WC predicts that RbKZn2As2 in P-3m1 has a volume of 27 Å^3/atom.

r2SCAN+rVV10 gives Ba<sub>2</sub>CuNiO<sub>4</sub> in #12 (-1% biaxial strain in the (001) plane) a volume of 15 Å^3/atom.

SevenNet-l3i5 (machine-learned potential) predicts that AsGeLa<sub>2</sub>Ni<sub>2</sub> in #187 has a volume of 21 Å^3/atom.

PET-OMAD-S (machine-learned potential) predicts that CuRuTi<sub>2</sub> in #225 has a volume of 14 Å^3/atom.

As measured, unstrained NiSi (Pnma) has a volume of 12.09 Å³/atom (diffraction). LDA predicts that MnP-type NiSi in #62 (+2% biaxial strain in the (100) plane) has a volume of 12 Å^3/atom.

As measured, CdTe (F-43m) has a volume of 34.01 Å³/atom (diffraction). PBEsol gives wurtzite CdTe a volume of 34 Å^3/atom.

In the lab, CdSe (P63mc) shows a volume of 28.05 Å³/atom (diffraction). vdW-DF3-opt2 predicts that CdSe in #136 has a volume of 30 Å^3/atom.

Measurements on AuSn (P63/mmc) find a volume of 22.35 Å³/atom (diffraction). MS1 predicts that AuSn in #166 has a volume of 22 Å^3/atom.

SevenNet-l3i5 (machine-learned potential) gives MoV<sub>3</sub> in #123 a volume of 14 Å^3/atom.

r2SCAN gives Mo<sub>5</sub>NbTi<sub>2</sub> in #139 a volume of 16 Å^3/atom.

SCAN+rVV10 gives PNO in Cc a volume of 12 Å^3/atom.

When AgPt3 (Pm-3m) is measured, the volume is 14.83 Å³/atom (diffraction). HSEsol gives AgPt<sub>3</sub> in #12 a volume of 15 Å^3/atom.

AM05 gives FeV<sub>3</sub> in #223 a volume of 12 Å^3/atom.

optB88-vdW predicts that NbPd<sub>6</sub>Sn in #123 has a volume of 16 Å^3/atom.

PET-MAD-S 1.6 (machine-learned potential) gives ordered InP<sub>0.25</sub>As<sub>0.25</sub>Sb<sub>0.5</sub> in #82 a volume of 31 Å^3/atom.

rVV10 gives F<sub>4</sub>GeIn<sub>2</sub> in #139 a volume of 18 Å^3/atom.